PW91 run on TiW [Pm-3m], +2.4% uniaxial strain along [111], other dimensions held finished: density of electronic states g(E) within roughly 0.2 eV on either side of the Fermi level = 1.740 states/eV per atom, ⟨vF⟩ = 4.281 10⁵ m/s
GGA-PBE run on AgF6PdRb2 [I4/mmm, tetragonal], uniaxial [001] strain of -3%, laterally clamped finished: density of electronic states g(E) within roughly 0.2 eV on either side of the Fermi level = 0.377 states/eV per atom
SCAN run on NbSiC2 [P3m1] finished: density of electronic states g(E) within roughly 0.2 eV on either side of the Fermi level = 0.204 states/eV per atom
GGA-PBEsol run on γ-Bi2Pt, +2.4% biaxial strain parallel to (0001), zero out-of-plane strain finished: density of electronic states g(E) within roughly 0.2 eV on either side of the Fermi level = 0.458 states/eV per atom
GGA-PBE run on Ti2CSi [R-3m], -0.8% biaxial strain in the (0001) plane finished: density of electronic states g(E) within roughly 0.2 eV on either side of the Fermi level = 0.460 states/eV per atom, ⟨vF⟩ = 4.075 10⁵ m/s
GGA-PBEsol run on Ge7Pb [P3m1, trigonal] finished: density of electronic states g(E) within roughly 0.2 eV on either side of the Fermi level = 0.128 states/eV per atom
GGA-PBE run on BaO6PbRu2 [I-42m, tetragonal] finished: density of electronic states g(E) within roughly 0.2 eV on either side of the Fermi level = 0.434 states/eV per atom, spin polarization around the Fermi energy = -24.15 %, maximum local spin moment = 1.290 Bohr magnetons
GGA-PBEsol run on CuW [P4/nmm, tetragonal], +1.6% biaxial strain parallel to (100), zero out-of-plane strain finished: density of electronic states g(E) within roughly 0.2 eV on either side of the Fermi level = 0.572 states/eV per atom, ⟨vF⟩ = 3.819 10⁵ m/s, energy relative to the unstrained structure = 10.05 meV atom⁻¹, average in-plane stress (σxx + σyy)/2 (tensile > 0) = 7.191 GPa
GGA-PBEsol run on PdFe [P-3m1] finished: density of electronic states g(E) within roughly 0.2 eV on either side of the Fermi level = 1.025 states/eV per atom, ⟨vF⟩ = 2.943 10⁵ m/s, spin polarization around the Fermi energy = -67.94 %, maximum local spin moment = 2.796 Bohr magnetons; vs experiment: PdFe (CuAuI type, P4/mmm): ordered moment = 2.85 μB (for Fe)
r²SCAN run on Mo3N4Nb [P-6m2, hexagonal], under biaxial strain of +2% in the (10-10) plane finished: density of electronic states g(E) within roughly 0.2 eV on either side of the Fermi level = 0.344 states/eV per atom, energy relative to the unstrained structure = 18.14 meV atom⁻¹, average in-plane stress (σxx + σyy)/2 (tensile > 0) = 14.03 GPa
GGA-PBEsol run on GdRu2Si2 [I4/mmm, tetragonal] finished: density of electronic states g(E) within roughly 0.2 eV on either side of the Fermi level = 0.541 states/eV per atom, spin polarization around the Fermi energy = -10.85 %, maximum local spin moment = 6.813 Bohr magnetons; vs experiment: ordered moment = 6.98 μB (tetragonal ThCr2Si2-type, for Gd, 5 K, neutron powder diffraction)
BLYP run on Fe2Si [P63/mmc, hexagonal] finished: density of electronic states g(E) within roughly 0.2 eV on either side of the Fermi level = 0.984 states/eV per atom, spin polarization around the Fermi energy = -43.10 %, maximum local spin moment = 2.049 Bohr magnetons